Computed values

- gamma′-gallium(II) selenide: rVV10 wavenumber of the lowest-lying optical phonon at the Brillouin zone centre (negative if imaginary) 55.49 cm⁻¹, average lattice thermal conductivity at 300 K 11.04 W/m·K, basal-plane (⊥ c) lattice thermal conductivity at T = 300 K 15.56 W/m·K, mean phonon thermal conductivity κph at 300 K, excluding phonon-isotope scattering 11.46 W/m·K; vs experiment: GaSe (P-6m2): thermal conductivity = 16.2 W/(m K) (single crystal, in the basal plane, 300 K, read from curves of Guseinov & Rasulov 1966); GaSe (phase not stated): thermal conductivity = 9 W/(m K) (in the basal plane)
- Ag5Al [P4/mmm], -0.75% uniaxial strain along [100]: PET-OMAD-S (machine-learned potential) wavenumber of the lowest-lying optical phonon at the Brillouin zone centre (negative if imaginary) 55.56 cm⁻¹
- YFI2 [P63/mmc], -3% biaxial strain in the (11-20) plane: rVV10 wavenumber of the lowest-lying optical phonon at the Brillouin zone centre (negative if imaginary) 22.24 cm⁻¹
- MgZnSn2Sb4 [I-4], at 4.5 GPa: PET-OMat-S (machine-learned potential) wavenumber of the lowest-lying optical phonon at the Brillouin zone centre (negative if imaginary) 22.55 cm⁻¹
- BeZn4SeTe4 [Imm2], +1.5% biaxial strain in the (001) plane, other dimensions held: DFT-r2SCAN wavenumber of the lowest-lying optical phonon at the Brillouin zone centre (negative if imaginary) 49.07 cm⁻¹, mean electronic dielectric constant ε∞ 7.446, n_avg (long-wavelength limit, mean over directions) 2.729
- SrAuZnSi2 [I-4m2]: SevenNet-l3i5 (machine-learned potential) wavenumber of the lowest-lying optical phonon at the Brillouin zone centre (negative if imaginary) 38.81 cm⁻¹
- CaYC4 [Cmmm], +2% uniaxial strain along [001]: DFT-r2SCAN wavenumber of the lowest-lying optical phonon at the Brillouin zone centre (negative if imaginary) 99.04 cm⁻¹
- Pb4Cd2S3Se3 [C2/m]: MACE-MPA-0 (machine-learned potential) wavenumber of the lowest-lying optical phonon at the Brillouin zone centre (negative if imaginary) -43.82 cm⁻¹
- IrRhZnAl [F-43m]: SevenNet-l3i5 (machine-learned potential) wavenumber of the lowest-lying optical phonon at the Brillouin zone centre (negative if imaginary) 152.4 cm⁻¹
- ZrRh2 [P63/mmc]: DFT-HSE06 wavenumber of the lowest-lying optical phonon at the Brillouin zone centre (negative if imaginary) 74.97 cm⁻¹
- Mg4Mn4Si3Ge [I4mm], +0.5% uniaxial strain along [110]: DFT-r2SCAN (remark: not the ground state; doubtful: the cells may be in different spin or electronic states, so their differences needn't come from the stated change) wavenumber of the lowest-lying optical phonon at the Brillouin zone centre (negative if imaginary) 124.8 cm⁻¹
- Pb2Ge2STe3 [R3m]: DFT-PBEsol wavenumber of the lowest-lying optical phonon at the Brillouin zone centre (negative if imaginary) 28.66 cm⁻¹
- CaAl2O4 [P21/m], -1.6% biaxial strain in the (001) plane: DFT-r2SCAN wavenumber of the lowest-lying optical phonon at the Brillouin zone centre (negative if imaginary) 168.4 cm⁻¹
- Sn2AsTe [R-3m]: DFT-PBEsol wavenumber of the lowest-lying optical phonon at the Brillouin zone centre (negative if imaginary) 59.45 cm⁻¹, e-ph resistivity at 300 K (I ∥ ab) 23.70 μΩ-cm, phonon-limited electrical resistivity ρc at 300 K 30.75 μΩ-cm, electron-phonon coupling parameter 0.996, 300 K electron mean free path 4.179 nm
- GdIr2Ga2 [I4/mmm]: DFT-HSE06 wavenumber of the lowest-lying optical phonon at the Brillouin zone centre (negative if imaginary) 79.84 cm⁻¹
- Sc4RuCo [I422]: SOGGA wavenumber of the lowest-lying optical phonon at the Brillouin zone centre (negative if imaginary) 75.61 cm⁻¹
- CdHfO3 [Cmcm], on the lattice of CaHfO3: MACE-MPA-0 (machine-learned potential) wavenumber of the lowest-lying optical phonon at the Brillouin zone centre (negative if imaginary) 44.99 cm⁻¹
- Ti3Fe2Zn [P4/mmm], at 2.5 GPa: HSEsol wavenumber of the lowest-lying optical phonon at the Brillouin zone centre (negative if imaginary) 120.8 cm⁻¹
- dinitrogen monoxide (N2O) [Pnma]: DFT (LDA) wavenumber of the lowest-lying optical phonon at the Brillouin zone centre (negative if imaginary) 47.50 cm⁻¹
- VTl2F4 [I4/mmm], +0.8% biaxial strain in the (001) plane: DFT-PBEsol wavenumber of the lowest-lying optical phonon at the Brillouin zone centre (negative if imaginary) 30.37 cm⁻¹
- Be2Zn3Se4Te [Imm2]: PET-MAD-S 1.6+D3(BJ) (machine-learned potential) wavenumber of the lowest-lying optical phonon at the Brillouin zone centre (negative if imaginary) 56.05 cm⁻¹
- WHf3S8 [P-6m2]: r2SCAN+D3(BJ) wavenumber of the lowest-lying optical phonon at the Brillouin zone centre (negative if imaginary) 13.43 cm⁻¹
- BaAg2O2 [I4_1/amd]: DFT-PBEsol wavenumber of the lowest-lying optical phonon at the Brillouin zone centre (negative if imaginary) 31.61 cm⁻¹
- C15 NbCr2 [Fd-3m], -1.6% uniaxial strain along [001]: DFT-HSE06 wavenumber of the lowest-lying optical phonon at the Brillouin zone centre (negative if imaginary) 197.7 cm⁻¹
- KTaO3 [Pm-3m], -0.75% biaxial strain in the (110) plane: DFT-PBEsol wavenumber of the lowest-lying optical phonon at the Brillouin zone centre (negative if imaginary) 78.71 cm⁻¹
- Hf2TiSe3S3 [P1], at 1.5 GPa: r2SCAN+D3(BJ) wavenumber of the lowest-lying optical phonon at the Brillouin zone centre (negative if imaginary) 60.05 cm⁻¹
- D022 WNi3: DFT-PBEsol wavenumber of the lowest-lying optical phonon at the Brillouin zone centre (negative if imaginary) 183.6 cm⁻¹, e-ph resistivity at 300 K (I ∥ ab) 16.08 μΩ-cm, phonon-limited electrical resistivity ρc at 300 K 53.21 μΩ-cm, electron-phonon coupling parameter 0.371, 300 K electron mean free path 5.548 nm
- Cu2In4SbPSe4 [C222], on the lattice of Cu2In4SbPTe4: DFT-PBEsol wavenumber of the lowest-lying optical phonon at the Brillouin zone centre (negative if imaginary) 46.57 cm⁻¹
- AgCuIn2Se4 [I-4], +4.5% shear strain between [001] and [100]: DFT-PBEsol wavenumber of the lowest-lying optical phonon at the Brillouin zone centre (negative if imaginary) 39.19 cm⁻¹
- BeCd3Te4 [R3m]: DFT-PBEsol wavenumber of the lowest-lying optical phonon at the Brillouin zone centre (negative if imaginary) 24.03 cm⁻¹
- Mg4RhNi [P4/mmm]: SevenNet-l3i5 (machine-learned potential) wavenumber of the lowest-lying optical phonon at the Brillouin zone centre (negative if imaginary) 55.76 cm⁻¹
- Ni2PtCo [P4/mmm]: EAM (force field) wavenumber of the lowest-lying optical phonon at the Brillouin zone centre (negative if imaginary) 150.6 cm⁻¹